At the N12-SX level, hexagonal HgSnSeTe in P6$_{3}$mc (1.5 GPa) shows a strong-absorption onset (α = 10 μm⁻¹) of 1.679 eV, a spectral reflectance at 589 nm of 38.16 %, a RI at 589 nm of 3.768, an imaginary part of the refractive index at 589 nm of 1.281, a RI at 193 nm of 1.533 and an imaginary part of the refractive index at 193 nm of 2.273.
According to HSE06, Ti5Ta in Amm2 (remark: doubtful: it includes the strain energy of another functional's geometry) has a ΔH$_{f}$ of 0.1 eV per atom.
At the TASK level, NiAs-type BaO in P63/mmc (-2.4% biaxial strain in the (11-20) plane) shows a calculated bandgap of 3.9 eV. In the lab, unstrained BaO (Fm-3m) shows a band gap of 4.2 eV (single crystal).
At the rev-vdW-DF2 level, trigonal La$_{2}$CAt$_{2}$ in P$\bar{3}$m1 shows a ΔH$_{f}$ of -0.9 eV per atom.
According to PBEsol, Sr2FeO4 in I4/mmm (spins 90° spiral) has a density of states within about 0.4 eV of the Fermi energy of 0.359 states/eV per atom and a highest spin moment of any atom of 2.718 Bohr magnetons. In experiments on Sr2FeO4 (I4/mmm), the ordered moment is 2.65 μB (for Fe, 1.8 K, neutron powder diffraction).
At the PBEsol level, monoclinic Au$_{3}$AlSbBi in P2$_{1}$/m shows an avg. NN distance at the Al site (5 neighbors) of 2.606 Å.
At the rVV10 level, orthorhombic C$_{18}$Br$_{6}$ in Fdd2 (1.5 GPa) shows a lowest q = 0 optical phonon frequency ν$_{opt}$ (minus sign if imaginary) of 18.71 1/cm.
According to LDA, Mg2Cu in P4/mmm has a V/N of 19 Å³/atom. Experiment gives Mg2Cu (Fddd) a volume of 18.22 Å³/atom (diffraction).